According to r2SCAN with independent particles and HSE06's gap, where absorption reaches 1 per μm, rhombohedral Sr₂NCl in R3̄m has a photon energy at which the absorption coefficient reaches 1 μm⁻¹ of 2.94 eV.
According to r2SCAN, NaYS2 in R-3m has a high-frequency relative permittivity of 4.78.
At the r2SCAN level, NiS2 in P-4m2 shows a minimum ħω_p over polarizations of 3.07 eV, a solar-weighted absorptance of a planar surface of 34 %, a visible light transmittance of a film 200 nm thick of 0.0 %, a reflectivity R(λ = 633 nm) of 58 %, a localized surface plasmon resonance quality factor −ε_1/ε_2 at 633 nm of 0.44 and a 633 nm reflectivity contrast between light polarizations of 15 points.
At the r2SCAN level, rhombohedral BaTl₆ in R3̄ shows a width of the spectral range with hyperbolic behavior of 0.00 eV, a CIELAB chroma of 1, a lightness L* of 90, a red–green coordinate a* of 1, a CIE 1976 colour parameter b* of 0.00 and a minimum ħω_p over polarizations of 4.37 eV.
At the r2SCAN+rVV10 level, trigonal Zr₂N₂Se in P3̄m1 shows a density of 6.31 g/cm3 and a cohesive energy of 6.78 eV atom⁻¹.
According to r2SCAN+rVV10, rhombohedral AcGaO₃ in R3m has a minimum optical vibrational frequency of -106 cm^-1 and a top of the phonon spectrum at Γ with the LO–TO correction applied of 757 cm^-1.
According to r2SCAN, rhombohedral RaMg(CO₃)₂ in R3̄m has a magnetization M of 0.0 μ_B/atom.
According to DD-r2SCANH with spin-orbit coupling, cubic Cu₄TiTe₄ in P4̄3m has an E_g^dir − E_g (DD-r2SCANH) of 0.14 eV.
At the r2SCAN level, rhombohedral Li₃Ag₃H₂ in R3̄m shows a minimum ħω_p over polarizations of 1.55 eV, a solar-weighted absorptance of a planar surface of 26 % and an intermediate principal plasma energy normalized to the largest of 1.
At the DD-r2SCANH with spin-orbit coupling level, orthorhombic CdAlSbTe in Pmn2₁ shows an E_g^dir − E_g (DD-r2SCANH) of 0.00 eV.
At the r2SCAN+rVV10 with independent particles and HSE06's gap, where absorption reaches 1 per μm level, monoclinic Li₂Ge₃ON₄ in Cm (remark: by direct transitions alone, 0.28 eV above the indirect gap) shows a photon energy at which the absorption coefficient reaches 1 μm⁻¹ of 3.42 eV.
According to r2SCAN, quasi-harmonic to first order, triclinic Na₂Sr₂PbO₅ in P1̄ has a mean linear thermal expansion coefficient at 300 K from r2SCAN of 12.4 ×10⁻⁶ K⁻¹, a mean linear CTE (300–1000 K, r2SCAN) of 13.5 ×10⁻⁶ K⁻¹, an average Grüneisen parameter at 300 K (r2SCAN) of 1.06 and a thermal pressure coefficient αK_T at 300 K calculated with r²SCAN of 2.51 MPa/K.
At the r2SCAN, Reuss's bound at 300 K level, orthorhombic BaCo₂Ge₂O₇ in Cmcm shows a B_R (300 K, r2SCAN) of 79.8 GPa.
According to r2SCAN, tetragonal Ba₂TlSn in P4/mmm has a cell volume per atom of 39 Å³ per atom.
At the r2SCAN level, orthorhombic ReGa₃ in Pnma shows a spin polarization P of the electric current (P < 0 for minority spin) of 0.0 %, a ħω_p (minimum over directions) of 1.51 eV, a maximum plasma frequency over all directions of 2.54 eV, a resistivity × mean free path (ρλ) of 42.7 10⁻¹⁶ Ω m², a resistivity–mean free path product along the most favorable axis of 28.1 10⁻¹⁶ Ω m² and a resistivity times electron mean free path along the axis where the product is largest of 91.9 10⁻¹⁶ Ω m².
At the r2SCAN level, monoclinic Rb₂U₂O₇ in P2₁/c shows a cell volume per atom of 18 Å³ per atom. In the lab, it shows a volume of 17.53 Å³/atom (diffraction).
At the r2SCAN level, trigonal Ba₂AsH in P3̄m1 shows a calculated energy band gap of 1.6 eV.
At the an optimally tuned hybrid (PBE-based, with a spin-orbit correction) level, BiSeI in Pnma shows a calculated lowest direct band gap minus fundamental band gap from the optimally tuned hybrid of 0.05 eV.
According to r2SCAN+rVV10, LiAs3O4Cl2 in P21 has a cell volume per atom of 16 Å³ per atom.
At the r2SCAN+rVV10 level, rhombohedral LiSi₆S in R3̄m shows a largest principal value of the conduction-band effective mass tensor of 17.25 m_e, an electron DOS mass of 2.37 m_e, a vertical energy gap from the conduction band edge to the next band up of 0.22 eV, a minimum CB to CB+1 separation ΔE_min around the CBM of 0.18 eV, a smallest principal effective mass of holes of 0.35 m_e and a hole effective mass in the heaviest direction of 1.29 m_e.
According to HSE06, alpha-CaSiO₃ in C2/c has a calculated smallest valence-to-conduction band separation at the same k-point of 6.54 eV.
At the r2SCAN+rVV10 level, Na4ZrTe4 in Pnma shows a formation enthalpy of -1.0 eV atom⁻¹.
At the HSE06 level, hexagonal LiBaAs in P6̄m2 shows a calculated smallest valence-to-conduction band separation at the same k-point of 1.22 eV.
At the r2SCAN+rVV10 level, triclinic K₂PdH₈F₁₂ in P1̄ shows a magnetization M of 0.0 μ_B/atom.
At the r2SCAN, for the best-conducting or the mean polarisation level, layered perovskite Sr₂MoO₄ shows a lowest plasmon energy (best-conducting or mean polarization) of 0.97 eV.
At the anisotropic Eliashberg theory in r2SCAN level, cubic Laves phase LaAl₂ in Fd3̄m shows a T_c (anisotropic Eliashberg, r2SCAN) of 3.2 K. Experimentally, it has a superconducting temperature of 3.23 K.
According to r2SCAN, tetragonal FeAuSe₂ in I4̄2d has an electron DOS mass of 1.80 m_e, a m*_e along the lightest axis of 0.95 m_e, a largest principal value of the conduction-band effective mass tensor of 5.38 m_e, a vertical energy gap from the conduction band edge to the next band up of 0.64 eV, a hole density-of-states effective mass of 1.65 m_e and a smallest principal effective mass of holes of 0.61 m_e.
According to HSE06, hexagonal InAlSiO₄ in P6₃ has a magnetization M of 0.0 μ_B/atom.
According to PBE, trigonal BiCuTe₂ in P3m1 has a magnetization M of 0.0 μ_B/atom.
At the r2SCAN+rVV10 level, NaReO4 in I41/a shows a magnetization M of 0.0 μ_B/atom.
At the r2SCAN level, tetragonal Ba₂Nb₅O₈N in P4/mmm shows a cell volume per atom of 13 Å³ per atom.
According to a learned potential, quasi-harmonic to first order, on a structure that the potential relaxed and DFT didn't, orthorhombic Y₃Os in Pnma has a mean linear thermal expansivity at 300 K calculated with a machine-learned force field (MLFF) of 8.5 ×10⁻⁶ K⁻¹, an average linear CTE (300–1000 K, MLIP) of 8.7 ×10⁻⁶ K⁻¹, a mean Grüneisen constant at 300 K using a machine-learned force field of 1.17, a MLIP-predicted isochoric thermal pressure coefficient at 300 K of 1.78 MPa/K, an α_a(300 K) from a machine-learned interatomic potential of 10.9 ×10⁻⁶ K⁻¹ and a coefficient of thermal expansion in the b direction at 300 K calculated with a machine learning interatomic potential of 16.5 ×10⁻⁶ K⁻¹.